First-principles data

B2 HfRu (Pm-3m, #221)
functional: PET-MAD (a learned potential that was trained on r2SCAN), at its own relaxed structure and not DFT's
formation energy per atom: -0.9 eV/atom
lab value: formation enthalpy = -184 kJ/mol (by calorimetry)

ZrSi2 (Cmcm)
functional: r2SCAN+D3
formation energy per atom: -0.7 eV/atom
lab value: formation enthalpy = -159.4 kJ/mol (orthorhombic, 298 K)

rhombohedral lanthanum aluminium oxide
functional: PBE0
formation energy per atom: -3.5 eV/atom
lab value: formation enthalpy = -3588 kJ/mol for La2Al2O6, or -3.7185 eV/atom (298 K)

ZrB12 (Fm-3m)
functional: B3LYP
formation energy per atom: -0.2 eV/atom

LB4 (I4_1cd, #110)
functional: HSE06
formation energy per atom: -2.5 eV/atom
lab value: formation enthalpy = -3374.4 kJ/mol, or -2.6903 eV/atom (tetragonal, 298 K)

hexagonal Mn5Si3 (P6_3/mcm, #193)
functional: vdW-DF-cx
formation energy per atom: -0.4 eV/atom
lab value: formation enthalpy = -231 kJ/mol (298 K)

MnSiO3 (P21/c)
functional: rev-vdW-DF2
formation energy per atom: -2.3 eV/atom
lab value: MnSiO3 (P-1): formation enthalpy = -315.7 kcal/mol, or -2.738 eV/atom (298 K, crystalline)

fluorite-type titanium(II) hydride
functional: vdW-DF3-opt2
formation energy per atom: -0.5 eV/atom
lab value: formation enthalpy = -130.3 kJ/mol, or -0.4502 eV/atom (reaction calorimetry with H2 gas at 323 K)